DFT results

When MgZn2O3 (P3m1) (+1% uniaxial strain along [0001]) is calculated with DFT (PBEsol), the modulus of rigidity (Hill average) is 41.31 GPa, the modulus of elasticity (Hill average) is 112.4 GPa, the elastic stiffness constant C11 is 210.8 GPa, the elastic stiffness constant C12 is 106.2 GPa and the elastic stiffness constant C13 is 87.54 GPa.
We ran DFT (LDA) on rock-salt sodium chloride (Fm-3m) and found that its modulus of rigidity (Hill average) is 17.98 GPa, its modulus of elasticity (Hill average) is 45.56 GPa, its elastic stiffness constant C11 is 71.49 GPa, its elastic stiffness constant C12 is 13.16 GPa and its elastic stiffness constant C44 is 12.87 GPa. Experimentally, it has a shear modulus of 14.6 GPa, a Young's modulus of 40 GPa (rock salt), a C11 of 48.7 GPa (single crystal, 300 K), a C12 of 13 GPa (B1 rocksalt, 300 K, earlier experiment) and a C44 of 12.8 GPa (B1 rocksalt, 300 K, earlier experiment).
We ran DFT (PBEsol) on AlB3N4 (P-4m2) and found that its modulus of rigidity (Hill average) is 249.8 GPa, its modulus of elasticity (Hill average) is 595.0 GPa, its elastic stiffness constant C11 is 732.7 GPa, its elastic stiffness constant C12 is 38.05 GPa and its elastic stiffness constant C13 is 173.8 GPa.
When HgZn2SSe2 (I-4m2) is calculated with PET-OMat-S (machine-learned potential), the modulus of rigidity (Hill average) is 23.82 GPa, the modulus of elasticity (Hill average) is 62.30 GPa, the elastic stiffness constant C11 is 89.21 GPa, the elastic stiffness constant C12 is 26.27 GPa, the elastic stiffness constant C13 is 45.04 GPa and the elastic stiffness constant C33 is 74.99 GPa.